{"compound": "BiSbTe3", "system": "2D slab", "method": "PBEsol", "a [Å]": 4.281, "⟨dNN⟩ [Å]": 3.033, "z_max − z_min of the atomic positions [Å]": 7.424, "shortest Bi–neighbor distance in the first coordination shell [Å]": 3.032, "maximum distance from Bi to its first-shell neighbors [Å]": 3.219}
{"compound": "Er2Fe4Mn17", "space_group": "I4/mmm", "method": "PBE", "a [Å]": 8.364, "unit-cell parameter c [Å]": 8.637}
{"compound": "CoNiW2O8", "space_group": "C2/m", "method": "PBE+U", "a [Å]": 9.777, "lattice parameter b [Å]": 8.911, "unit-cell parameter c [Å]": 7.900, "angle between the a and c axes of the conventional cell [°]": 114.3}
{"compound": "Ge4Si2Ta3", "space_group": "C222", "system": "[001] axis strained uniaxially by +2%", "method": "r²SCAN", "a [Å]": 4.893, "lattice parameter b [Å]": 8.472, "unit-cell parameter c [Å]": 6.814, "mass per unit volume [g/cm^3]": 10.46, "⟨dNN⟩ [Å]": 2.636, "shortest Ta–neighbor distance in the first coordination shell [Å]": 2.648}
{"compound": "orthorhombic tridymite (SiO2)", "space_group": "C2221", "system": "+0.75% uniaxial strain along [100]", "expt.": "SiO2 (C2221): a = 5.034, b = 8.755, c = 8.212 Å (diffraction, on the paper's own axes); unstrained SiO2 (α-tridymite, C2221): density = 2.26 g/cm³ (natural mineral)", "method": "PBE", "a [Å]": 5.071, "lattice parameter b [Å]": 8.906, "unit-cell parameter c [Å]": 8.395, "mass per unit volume [g/cm^3]": 2.105, "⟨dNN⟩ [Å]": 1.621, "shortest Si–neighbor distance in the first coordination shell [Å]": 1.616}
{"compound": "ε-FeSi", "space_group": "P213", "system": "+0.8% uniaxial strain along [111]", "expt.": "unstrained FeSi (B20, P213): a = 4.483 Å; unstrained FeSi (FeSi type, P213): density = 6.171 g/cm³ (X-ray)", "method": "PBEsol", "a [Å]": 4.413, "mass per unit volume [g/cm^3]": 6.489, "⟨dNN⟩ [Å]": 2.263, "shortest Fe–neighbor distance in the first coordination shell [Å]": 2.260, "maximum distance from Fe to its first-shell neighbors [Å]": 2.721, "mean strain normal to the load axis [%]": -0.175}
{"compound": "CoTe2Zn", "space_group": "R3m", "system": "[1-100] axis strained uniaxially by +1.5%", "method": "PBEsol", "a [Å]": 4.176, "unit-cell parameter c [Å]": 20.20, "mass per unit volume [g/cm^3]": 6.266, "⟨dNN⟩ [Å]": 2.505, "shortest Te–neighbor distance in the first coordination shell [Å]": 2.475, "maximum distance from Te to its first-shell neighbors [Å]": 2.632}
{"compound": "AgAlCoTi", "space_group": "P4mm", "method": "PBEsol", "a [Å]": 2.840, "unit-cell parameter c [Å]": 6.946, "mass per unit volume [g/cm^3]": 7.163, "⟨dNN⟩ [Å]": 2.546, "shortest Al–neighbor distance in the first coordination shell [Å]": 2.457, "maximum distance from Al to its first-shell neighbors [Å]": 2.937}
{"compound": "MgO4SnZn", "space_group": "Imma", "system": "+0.8% equibiaxial strain in (001)", "method": "PBEsol", "a [Å]": 6.130, "lattice parameter b [Å]": 6.158, "unit-cell parameter c [Å]": 8.513, "mass per unit volume [g/cm^3]": 5.629, "⟨dNN⟩ [Å]": 2.011, "shortest Zn–neighbor distance in the first coordination shell [Å]": 2.096}
{"compound": "Na4TeO5", "space_group": "P-1", "system": "+2.4% biaxial strain in the (001) plane", "expt.": "Na4TeO5 (P-1): a = 5.563, b = 5.714, c = 8.462 Å (on the paper's own axes)", "method": "PBEsol", "a [Å]": 5.843, "lattice parameter b [Å]": 5.876, "unit-cell parameter c [Å]": 8.484, "mass per unit volume [g/cm^3]": 3.882, "⟨dNN⟩ [Å]": 2.110, "shortest O–neighbor distance in the first coordination shell [Å]": 1.915}
{"compound": "Ba2O6TaZr", "space_group": "P4/mmm", "method": "PBEsol", "a [Å]": 4.125, "unit-cell parameter c [Å]": 8.280, "mass per unit volume [g/cm^3]": 7.578, "⟨dNN⟩ [Å]": 2.220, "shortest O–neighbor distance in the first coordination shell [Å]": 2.016, "maximum distance from O to its first-shell neighbors [Å]": 2.124}
{"compound": "BiSbSe3", "space_group": "R3m", "system": "[11-20] axis strained uniaxially by -1%", "method": "PBE+D3(BJ)", "a [Å]": 4.083, "unit-cell parameter c [Å]": 28.34, "mass per unit volume [g/cm^3]": 6.956, "⟨dNN⟩ [Å]": 2.860, "shortest Se–neighbor distance in the first coordination shell [Å]": 2.803, "maximum distance from Se to its first-shell neighbors [Å]": 3.057}
{"compound": "La3Hg", "space_group": "I4/mmm", "method": "PBEsol", "a [Å]": 4.836, "unit-cell parameter c [Å]": 10.09, "mass per unit volume [g/cm^3]": 8.689, "⟨dNN⟩ [Å]": 3.419}
{"compound": "Ca2F6Pb", "space_group": "P-3m1", "system": "+0.5% equibiaxial strain in (11-20)", "method": "PBE", "a [Å]": 4.024, "unit-cell parameter c [Å]": 9.885, "mass per unit volume [g/cm^3]": 4.832, "⟨dNN⟩ [Å]": 2.391, "shortest Pb–neighbor distance in the first coordination shell [Å]": 2.523, "maximum distance from Pb to its first-shell neighbors [Å]": 2.644}
{"compound": "SrZrO2S", "space_group": "P4/mmm", "method": "PBEsol", "a [Å]": 4.135, "unit-cell parameter c [Å]": 5.119, "mass per unit volume [g/cm^3]": 4.608, "⟨dNN⟩ [Å]": 2.337}
{"compound": "InN2Sc", "space_group": "P4/mmm", "system": "[110] axis strained uniaxially by +1%", "method": "r²SCAN", "a [Å]": 3.250, "unit-cell parameter c [Å]": 4.610, "mass per unit volume [g/cm^3]": 6.404, "⟨dNN⟩ [Å]": 2.284, "shortest Sc–neighbor distance in the first coordination shell [Å]": 2.284, "maximum distance from Sc to its first-shell neighbors [Å]": 2.313}